PET-OMat-S (machine-learned potential) run on intermetallic AlCu (space group P4/mmm), -1.5% uniaxial strain along [110] finished: cell volume per atom = 13 Å³/atom; vs experiment: unstrained AlCu (C2/m): volume 14.03 Å³/atom (diffraction)
rev-vdW-DF2 run on h-BN (space group P63/mmc), at 2 GPa finished: cell volume per atom = 9 Å³/atom; vs experiment: BN (P63/mmc) at ambient pressure: volume 9.04 Å³/atom (diffraction)
DFT (PBEsol) run on cubic SnTiO3 (space group Pm-3m) finished: cell volume per atom = 12 Å³/atom
PBE+D3 run on In3Te4 (indium telluride) (space group Fd-3m) finished: cell volume per atom = 35 Å³/atom
rev-vdW-DF2 run on SnGe3Se4 (space group Pm) finished: cell volume per atom = 25 Å³/atom
rev-vdW-DF2 run on Sn2Si4C3Ge3 (space group P3m1), +1.2% biaxial strain in the (0001) plane finished: cell volume per atom = 18 Å³/atom
DFT (PBEsol) run on ordered In0.8Ga0.2N (space group Imm2) finished: cell volume per atom = 15 Å³/atom
DFT (PBE) run on intermetallic Y6Fe4Pd13 (space group Im-3m) finished: cell volume per atom = 19 Å³/atom
PET-OMat-S (machine-learned potential) run on VGeSi (space group Fdd2), -0.75% uniaxial strain along [100] finished: cell volume per atom = 14 Å³/atom
DFT (PBE) run on CsAuF2 (cesium gold fluoride) (space group R-3m) finished: cell volume per atom = 21 Å³/atom
DFT (PBEsol) run on TaVO5 (tantalum vanadium oxide) (space group Pmm2) finished: cell volume per atom = 13 Å³/atom; vs experiment: TaVO5 (Pnma): volume 16.19 Å³/atom (diffraction)
PBE+D3(BJ) run on beta-In2Se3 (space group R-3m) finished: cell volume per atom = 25 Å³/atom; vs experiment: volume 27.85 Å³/atom (diffraction)
PBE+D3 run on Li2Sn2C3 (lithium tin carbide) (space group R3m), at 2 GPa finished: cell volume per atom = 14 Å³/atom
DFT (PBEsol) run on Cd2SeTe (space group R-3m), +2.4% uniaxial strain along [0001] finished: cell volume per atom = 25 Å³/atom
DFT (PBE) run on WO3 (tungsten oxide) (space group Pm-3m), -1.5% uniaxial strain along [111] finished: cell volume per atom = 14 Å³/atom; vs experiment: unstrained WO3 (P21/c): volume 13.24 Å³/atom (diffraction)
DFT (PBEsol) run on Co3Sn2Te2 (space group R-3m) finished: cell volume per atom = 18 Å³/atom